formula	symmetry	case	measured	theory	remark	result
Hf₂Pt₂S₃Se₅	Cm	-	-	rVV10	-	calculated min. direct gap 0.493 eV
PtSSe	Pm	sheet, N = 2 layers	-	rev-vdW-DF2	-	calculated min. direct gap 1.012 eV
Tl₂HSBr	P2₁/m	(100) surface, thickness t = 6.0 Å	-	HSEsol	-	calculated min. direct gap 2.917 eV
MgCdZnSe₃ (magnesium cadmium zinc selenide)	P3m1	-	-	HISS	-	calculated min. direct gap 2.450 eV; directionally averaged hole effective mass (harmonic mean) 0.409 m_e
Cs2CeCl6	Fm-3m	(111) surface, 12.2 Å film	-	HSE06	-	calculated min. direct gap 3.517 eV
CsK₂AsO₄	I-42m	(100) surface, thickness t = 12.7 Å	-	r2SCAN+D3(BJ)	-	calculated min. direct gap 3.760 eV
TlCdInBr₆ (thallium cadmium indium bromide)	P312	(11-20) surface, thickness t = 10.5 Å	-	HISS	-	calculated min. direct gap 4.390 eV
Ga₃Al₂As₃Sb₂	Cm	(010) surface, thickness t = 8.3 Å	-	HISS+SOC	-	calculated min. direct gap 1.853 eV
Tl2TiO3	Pnma	(100) surface, 6.3 Å film	-	N12-SX	doubtful: the cells may differ in a second way, such as a distortion that only some of them made, so their differences needn't come from the stated change	calculated min. direct gap 4.136 eV
YCuS₂ (yttrium copper sulfide)	P2₁2₁2₁	(001) surface, thickness t = 6.2 Å	-	HSE06	-	calculated min. direct gap 2.803 eV
Cd₂HgO₃ (cadmium mercury oxide)	Imm2	(010) surface, thickness t = 10.8 Å	-	HSE06	-	calculated min. direct gap 0.978 eV
Bi₂Se₃ (bismuth selenide)	R-3c	(0001) surface, thickness t = 13.0 Å	bulk Bi2Se3 (quintuple-layer structure, R-3m): band gap = 0.3 eV (ARPES)	HSE06	-	calculated min. direct gap 1.550 eV
TlHgCl₃ (thallium mercury chloride)	Pnma	(010) surface, thickness t = 6.4 Å	bulk TlHgCl3 (Pnma): band gap = 2.74 eV (single crystal, 292 K, optical absorption edge)	r²SCAN	-	calculated min. direct gap 3.528 eV
CuIrS₂ (copper iridium sulfide)	P2₁/m	(100) surface, thickness t = 11.8 Å	-	r²SCAN	-	calculated min. direct gap 1.071 eV
HfNAt	Pmmn	sheet, 1L	-	rev-vdW-DF2	-	calculated min. direct gap 1.186 eV
RbKZn₂P₂ (rubidium potassium zinc phosphide)	P-3m1	(11-20) surface, thickness t = 8.1 Å	-	r²SCAN	-	calculated min. direct gap 1.737 eV
HgBr2	P-3m1	sheet, 4 layers	bulk HgBr2 (Cmc21): band gap = 3.5 eV	r2SCAN+rVV10	-	calculated min. direct gap 2.098 eV
Ca₂BeN₂ (calcium beryllium nitride)	I4/mmm	-	-	r2SCAN+rVV10	-	calculated min. direct gap 1.430 eV
La₂YScO₆ (lanthanum yttrium scandium oxide)	P2₁/c	(010) surface, thickness t = 11.8 Å	-	HSE06	-	calculated min. direct gap 4.652 eV
Cu2CdSiS4	I-42m	(100) surface, 8.1 Å film	bulk Cu2CdSiS4 (orthorhombic, Pmn21): band gap = 2.45 eV	HSE06	-	calculated min. direct gap 1.455 eV
RhAsS	P2₁3	-	-	r²SCAN	-	calculated min. direct gap 1.775 eV
Ag₂ClBr	Fmm2	(100) surface, thickness t = 5.6 Å	-	mTASK	-	calculated min. direct gap 3.468 eV
CaGeSeO₆	P312	-	-	HISS+SOC	-	calculated min. direct gap 6.277 eV
InGaTe2	I4/mcm	(101) surface, 5.2 Å film	-	HISS	-	calculated min. direct gap 0.867 eV
ZrSn₂S₆ (zirconium tin sulfide)	P-31m	sheet, N = 2 layers	-	HISS+SOC	-	calculated min. direct gap 2.283 eV
InAl₂AsSb₂	Imm2	-	-	WC	-	calculated min. direct gap 0.708 eV
Rb2YScS4	P-3m1	(11-20) surface, 9.8 Å film	-	r²SCAN	-	calculated min. direct gap 2.120 eV
ZrSnO4	C2/c	-	-	HISS	-	calculated min. direct gap 6.248 eV
Mo₂Se₃Te	P2/m	sheet, N = 3 layers	Mo2Se3Te (alloy, P63/mmc): optical gap = 1.42 eV (1 layer, photoluminescence peak)	EV93	-	calculated min. direct gap 1.246 eV
NaRaIrH₆ (sodium radium iridium hydride)	F-43m	-	-	HLE17	-	calculated min. direct gap 4.150 eV
In4GaP3As2	Imm2	(100) surface, 8.3 Å film	-	HSE06	-	calculated min. direct gap 1.885 eV
Mo₂SSe₂Te	Cm	sheet, 1L	-	HSE06+D3	-	calculated min. direct gap 1.917 eV